Simulation summary

Measurements on Ba2YGaTe5 (Cmc21) find a = 4.441, b = 20.035, c = 14.053 Å (153 K, diffraction, on the paper's own axes). With revTPSS, we obtain for Ba₂YGaTe₅ (space group Cmc2₁) an a-axis lattice constant of 4.484 Å, a unit-cell edge length b of 20.261 Å and a c lattice constant of 14.059 Å.
When AgCl (Fm-3m) is measured, a = 5.556 Å (rock salt). With r2SCAN-L, we obtain for rocksalt AgCl an a-axis lattice constant of 5.574 Å.
In the lab, AgInO2 (R-3m) shows a = 3.277, c = 18.878 Å (diffraction). Calculations on delafossite AgInO2 (space group R-3m) with r²SCAN yield an a-axis lattice constant of 3.285 Å and a c lattice constant of 18.943 Å.
In experiments on Ni2TiIn (Fm-3m), a = 6.099 Å (Cu2MnAl type). Calculations on Ni₂TiIn (space group Fm-3m) with r²SCAN yield an a-axis lattice constant of 6.076 Å.
With DFT-LDA, we obtain for RbBiGeS4 (space group P21/c) an a-axis lattice constant of 6.488 Å, a unit-cell edge length b of 6.632 Å, a c lattice constant of 17.401 Å and an angle β between lattice vectors a and c of 108.07 °.
When S (R-3) is measured, a = 10.766, c = 4.225 Å (183 K, diffraction). Calculations on rhombohedral S (space group R-3) with BLYP (remark: it relaxed far from the starting structure) yield an a-axis lattice constant of 19.113 Å and a c lattice constant of 9.107 Å.
As measured, Cu3SbSe3 (Pnma) has a = 7.987, b = 10.614, c = 6.837 Å (diffraction, on the paper's own axes). Calculations on Cu3SbSe3 (space group Pnma) with BLYP yield an a-axis lattice constant of 8.183 Å, a unit-cell edge length b of 10.743 Å and a c lattice constant of 7.516 Å.
When CrBr3 (R-3) is measured, a = 6.26 Å (hR8). Calculations on CrBr3 (space group R-3) with r2SCAN+rVV10 yield an a-axis lattice constant of 6.326 Å and a c lattice constant of 18.326 Å.
Calculations on Tl₂Te (space group C2/c) with r²SCAN yield an a-axis lattice constant of 16.057 Å, a unit-cell edge length b of 9.124 Å and an angle β between lattice vectors a and c of 99.71 °.
When HoAu2 (I4/mmm) is measured, a = 3.677, c = 8.94 Å (diffraction). Calculations on HoAu₂ (space group I4/mmm) with revPBE+D3 yield an a-axis lattice constant of 3.650 Å and a c lattice constant of 8.936 Å.
Experimentally, KClO3 (P21/m) has a = 4.657, b = 5.591, c = 7.099 Å (single crystal, single-crystal X-ray diffraction, on the paper's own axes). With r²SCAN, we obtain for monoclinic KClO3 (space group P21/m) an a-axis lattice constant of 4.657 Å, a unit-cell edge length b of 5.570 Å, a c lattice constant of 6.904 Å and an angle β between lattice vectors a and c of 107.95 °.
In the lab, Pb2MnO4 (P-421c) shows a = 12.773, c = 5.142 Å (diffraction). With RPBE, we obtain for Pb₂MnO₄ (space group P-42₁c) an a-axis lattice constant of 13.323 Å and a c lattice constant of 5.258 Å.
Measurements on Tl2CdSnSe4 (I-42m) find a = 8.048, c = 6.857 Å (X-ray diffraction). With vdW-DF3-opt2, we obtain for Tl₂CdSnSe₄ (space group I-42m) an a-axis lattice constant of 8.043 Å and a c lattice constant of 6.904 Å.
In the lab, Mg2Si (Fm-3m) shows a = 6.4 Å (CaF2 type). Calculations on Mg₂Si (space group Fm-3m) with AM05 yield an a-axis lattice constant of 6.329 Å.
In experiments on LuCo3B2 (P6/mmm), a = 4.959, c = 3.035 Å (diffraction). Calculations on LuCo₃B₂ (space group P6/mmm) with BLYP yield an a-axis lattice constant of 5.019 Å and a c lattice constant of 3.038 Å.
Experimentally, Pd (Fm-3m) has a = 3.89 Å (fcc, 298 K). Calculations on Pd (space group Fm-3m) with PBE+D3 yield an a-axis lattice constant of 3.890 Å.
With r2SCANh, we obtain for Cs₂In₂(Te₄O₁₀)(TeO₃)₂ (space group P-1) an a-axis lattice constant of 5.821 Å, a unit-cell edge length b of 7.840 Å, a c lattice constant of 11.330 Å, an α of 79.20 °, an angle β between lattice vectors a and c of 89.47 ° and an interaxial angle gamma of 70.24 °.
Measurements on CsBr (Pm-3m) find a = 4.29 Å (CsCl type). With vdW-DF3-opt2, we obtain for CsCl-type CsBr an a-axis lattice constant of 4.248 Å.
In the lab, LuIr2 (Fd-3m) shows a = 7.46 Å (diffraction). Calculations on C15 LuIr₂ with revPBE yield an a-axis lattice constant of 7.546 Å.
With rVV10, we obtain for KH₃Se₂O₆ (space group Pbcn) an a-axis lattice constant of 15.985 Å, a unit-cell edge length b of 6.195 Å and a c lattice constant of 6.327 Å.
As measured, MoI2 (Cmce) has a = 15.803, b = 12.562, c = 12.562 Å (diffraction, on the paper's own axes). Calculations on MoI₂ (space group Cmce) with BEEF-vdW yield an a-axis lattice constant of 16.916 Å, a unit-cell edge length b of 12.888 Å and a c lattice constant of 12.885 Å.
Experiment gives Tl6SI4 (P4/mnc) a = 9.176, c = 9.588 Å (293 K, diffraction). Calculations on Tl₆SI₄ (space group P4/mnc) with HSE06+D3 yield an a-axis lattice constant of 9.007 Å and a c lattice constant of 9.520 Å.
Experimentally, Th3N4 (R-3m) has a = 3.875, c = 27.39 Å. With optB86b-vdW, we obtain for Th₃N₄ (space group R-3m) an a-axis lattice constant of 3.874 Å and a c lattice constant of 27.156 Å.
When Nb3Br8 (R-3m) is measured, a = 7.08, c = 38.975 Å (β). With PBE0, we obtain for beta-Nb₃Br₈ an a-axis lattice constant of 7.100 Å and a c lattice constant of 43.844 Å.